Computed values

Q: What does PET-MAD-S 1.6 (machine-learned potential) give for rhombohedral TiTa3C3 (R3m, #160)?
A: The VRH shear modulus G is 136.2 GPa, the E_VRH is 343.1 GPa, the elastic constant C11 is 448.2 GPa, the elastic constant C12 is 133.6 GPa, the elastic constant C13 is 135.7 GPa and the elastic constant C33 is 433.1 GPa.

Q: What does PET-OMat-S (machine-learned potential) give for Co (Fm-3m)?
A: The VRH shear modulus G is 97.31 GPa, the E_VRH is 244.9 GPa, the elastic constant C11 is 240.7 GPa, the elastic constant C12 is 132.7 GPa, the elastic constant C44 is 144.3 GPa and the Poisson's ratio (Hill) is 0.258.
In experiments on Co (Fm-3m), the Young's modulus is 199.7 GPa (β (fcc), 298 K), the C11 is 225 GPa (298 K), the C12 is 160 GPa (298 K), the C44 is 92 GPa (298 K) and the Poisson's ratio is 0.337 (β (fcc), 298 K). In experiments on Co (P63/mmc), the shear modulus is 76.5 GPa.

Q: What does PET-OMAD-S (machine-learned potential) give for Ta6C5Si (C2/m)?
A: The VRH shear modulus G is 148.5 GPa and the E_VRH is 376.6 GPa.

Task: estimate the MACE-MPA-0 (machine-learned potential) result for hexagonal ZrN (P63/mmc, #194).
Answer: VRH shear modulus G 137.0 GPa, E_VRH 342.1 GPa, elastic constant C11 428.7 GPa, elastic constant C12 112.2 GPa, elastic constant C13 121.4 GPa and elastic constant C33 474.0 GPa
When ZrN (Fm-3m) is measured, the shear modulus is 160 GPa. When ZrN (fcc, Fm-3m) is measured, the Young's modulus is 510 GPa.